formula, space group, system, method, volume [Å³/atom], measured
YNi₂Al₃, "Cmcm, no. 63", -, r2SCAN meta-GGA, 15.9, -
PdTl₂, "I4/mcm, no. 140", -, r2SCAN meta-GGA, 22.5, volume 21.58 Å³/atom (diffraction)
Ti₂GeSi, "P2₁/m, no. 11", -, r2SCAN meta-GGA, 15.3, -
epsilon-indium monoselenide, -, -, r2SCAN+rVV10, 29.4, -
Na6PdPb2, R-3m, -, r2SCAN meta-GGA, 28.2, -
ZnZrNb₂O₈, "P2, no. 3", -, r2SCAN meta-GGA, 11.6, -
Fe₇Ti₅O₁₈, "P1, no. 1", -, r2SCAN meta-GGA, 10.3, -
GdNiO₂, "C2/m, no. 12", -, r2SCAN+U, 16.1, -
Cu₂BeSnS₄, "I-4, no. 82", -, r2SCAN+rVV10, 18.2, -
zinc pyrovanadate, "P-1, no. 2", non-spin-polarized, r2SCAN meta-GGA, 12.8, Zn2V2O7 (C2/m): volume 12.71 Å³/atom (diffraction)
Cs₄BaCl₆, "R-3c, no. 167", -, r2SCAN+rVV10, 38.5, -
SnGeS₃, "P2₁/c, no. 14", -, r2SCAN+rVV10, 24.5, volume 24.47 Å³/atom (diffraction)
copper iron selenide, "P-42m, no. 111", -, r2SCAN meta-GGA, 20.8, CuFeSe2 (P-42c): volume 21.12 Å³/atom (diffraction)
Fe₅Si, "P-3m1, no. 164", -, r2SCAN meta-GGA, 11.5, -
SmGa₂, "P6/mmm, no. 191", -, r2SCAN meta-GGA, 21.7, volume 21.66 Å³/atom (diffraction)
BaAl₂Si₂, "Pnma, no. 62", -, r2SCAN meta-GGA, 23.4, "volume 23.16 Å³/atom (298 K, diffraction)"
half-Heusler hafnium nickel tin, "F-43m, no. 216", -, r2SCANh, 18.6, volume 18.76 Å³/atom (diffraction)
PrAgAs₂, "P4/nmm, no. 129", -, r2SCAN+rVV10, 21.8, PrAgAs2 (Pnma): volume 21.57 Å³/atom (diffraction)
Ru₃Rh₂, "P2₁/m, no. 11", -, r2SCAN meta-GGA, 13.6, -
FeTi₄S₈, "C2/m, no. 12", -, r2SCAN meta-GGA, 18.0, volume 17.82 Å³/atom (diffraction)
LiZnCl₃, "P-1, no. 2", non-spin-polarized, r2SCAN+rVV10, 22.3, -
In8(AsClF5)(AsF6)7, P1, -, r2SCAN meta-GGA, 15.5, -
MgGa2SiAs4, I-42m, -, r2SCANh, 23.0, -
PrIrCl, "P-3m1, no. 164", -, r2SCAN+D4, 26.6, -
Ni₃₁Si₁₂, "P321, no. 150", -, r2SCAN meta-GGA, 10.7, volume 11.01 Å³/atom (diffraction)
Cu₂HgSiTe₃S, "Cm, no. 8", -, r2SCAN+rVV10, 25.2, -
CaFe2O4-type NaRh₂O₄, -, -, r2SCAN meta-GGA, 10.5, volume 10.51 Å³/atom (diffraction)
Sc3Bi2Se, Fddd, -, r2SCAN+rVV10, 24.5, -
Cd₄MnTe₄Se, "I-4, no. 82", -, r2SCAN+rVV10, 32.6, -
Sc₅GaTe₄, "Cmcm, no. 63", -, r2SCAN+rVV10, 24.8, -
Ag₆(TeO₆)(O₂), "R-3, no. 148", -, r2SCAN meta-GGA, 13.9, -
BaAgSF, P4/nmm, -, r2SCAN meta-GGA, 21.1, -